DFT results

- CSi2 (space group P-3m1, #164): DFT-PBEsol density of electronic states g(E) within roughly 0.2 eV on either side of the Fermi level 0.220 states/eV per atom
- BeBr2 (space group Ibam, #72), uniaxial [001] strain of -2.4%: PET-OMat-S+D3(BJ) (machine-learned potential) volume per atom 26.0 A^3/atom [experiment: unstrained BeBr2 (Ibam): volume 26.77 Å³/atom (diffraction)]
- Ga5Al3Se8 (space group P3m1, #156): MACE-MPA-0+D3(BJ) (machine-learned potential) Hill shear modulus 20.75 GPa, isotropic Young's modulus in the Voigt–Reuss–Hill (VRH) scheme 52.40 GPa, C11 88.47 GPa, C12 28.48 GPa, C13 15.50 GPa, C33 51.12 GPa
- Hf3Nb2O10 (space group I4/mmm, #139), (001) plane strained biaxially by -1.2%: PET-MAD-S 1.6 (machine-learned potential) energy difference ΔE with respect to the unstrained lattice 6.223 meV per atom, average of the two in-plane principal stresses (tension taken as positive) -8.012 GPa
- ZrTiCo2Si4 (space group Pm, #6), (100) plane strained biaxially by +2%: DFT-PBEsol density of electronic states g(E) within roughly 0.2 eV on either side of the Fermi level 0.527 states/eV per atom, energy difference ΔE with respect to the unstrained lattice 10.24 meV per atom, average of the two in-plane principal stresses (tension taken as positive) 6.046 GPa
- InAlP2 (space group P-4m2, #115), fixed InGaP2 cell: SCAN theoretical bandgap 1.86 eV [experiment: Al0.5In0.5P (alloy, F-43m): smallest direct gap 2.69 eV (film, 5 K)]
- Ca5OSe4 (space group I4/mmm, #139): LDA (VWN) theoretical bandgap 1.55 eV
- rock-salt ZrN (space group Fm-3m, #225): optB88-vdW C44 118.7 GPa, Poisson's ratio (Voigt–Reuss–Hill average) 0.251, longitudinal wave speed cL in a polycrystal 7.968 km s⁻¹, polycrystalline shear wave velocity 4.597 km s⁻¹, Debye temperature from elastic constants 661.0 K [experiment: C44 138 GPa (295 K, neutron scattering), Poisson's ratio 0.22 (sound velocity), Debye temperature 515 K (B1, calorimetric, computed per mole of metal atoms, not per mole of all atoms, low-temperature specific heat)]
- Hf3ZrNb2N6 (space group P3m1, #156), (0001) plane strained biaxially by -2%: DFT-PBE out-of-plane strain normal to (0001) 1.972 %
- Ga2AlAs2Sb (space group P3m1): PET-OMat-S (machine-learned potential) K0 55 GPa
- ZrFe6Ge6 (space group P6/mmm, #191), (11-20) plane strained biaxially by -1.2%: DFT-PBEsol volume per atom 12.8 A^3/atom [experiment: unstrained ZrFe6Ge6 (P6/mmm): volume 13.59 Å³/atom (diffraction)]
- Cd2SeTe (space group R3m, #160): PBEsol+D3(BJ) volume per atom 29.7 A^3/atom
- zinc-blende HgSe (space group F-43m, #216), (001) plane strained biaxially by +1.2%: DFT (LDA) energy difference ΔE with respect to the unstrained lattice 0.846 meV per atom, average of the two in-plane principal stresses (tension taken as positive) 0.427 GPa
- PbGa (space group I-4m2): optB86b-vdW heat of formation 0.17 eV atom⁻¹
- fcc In: DFT-PBEsol density of electronic states g(E) within roughly 0.2 eV on either side of the Fermi level 0.473 states/eV per atom, average vF 14.35 10⁵ m/s
- infinite-layer SrCuO2 (space group P4/mmm, #123): r²SCAN+rVV10 density of electronic states g(E) within roughly 0.2 eV on either side of the Fermi level 0.173 states/eV per atom, average vF 6.929 10⁵ m/s
- Y2Sc4AlN7 (space group Imm2, #44): DFT-PBE (remark: doubtful: the gap is so narrow that the bands may be inverted) average electron effective mass 0.25 m0
- Pd2Si (space group Fm-3m, #225): DFT-PBE density of electronic states g(E) within roughly 0.2 eV on either side of the Fermi level 0.602 states/eV per atom, average vF 5.532 10⁵ m/s
- SnPtS4, two-dimensional structure: DFT-PBE lattice constant a 3.638 Å, unit-cell edge length b 6.286 Å, mean distance to the closest neighbouring atom 2.437 Å, vertical height h between the lowest and highest atoms 2.810 Å
- Sn (space group Ia-3), +2% uniaxial strain along [001], other dimensions held: DFT-PBEsol density of electronic states g(E) within roughly 0.2 eV on either side of the Fermi level 0.305 states/eV per atom, energy difference ΔE with respect to the unstrained lattice 2.517 meV per atom, uniaxial stress (tension positive) 1.255 GPa
- Ir2P (space group Fm-3m): WC density of electronic states g(E) within roughly 0.2 eV on either side of the Fermi level 0.299 states/eV per atom, average vF 9.903 10⁵ m/s
- Na4Au2CSe (space group Amm2, #38): PBE+D3(BJ) (remark: doubtful) density of electronic states g(E) within roughly 0.2 eV on either side of the Fermi level 0.051 states/eV per atom
- CaMgB8 (space group Pmn21): DFT-r2SCAN (remark: doubtful: it includes the strain energy of another functional's geometry) heat of formation -0.26 eV atom⁻¹
- Fe7Co (space group Immm): DFT-PBEsol heat of formation 0.00 eV atom⁻¹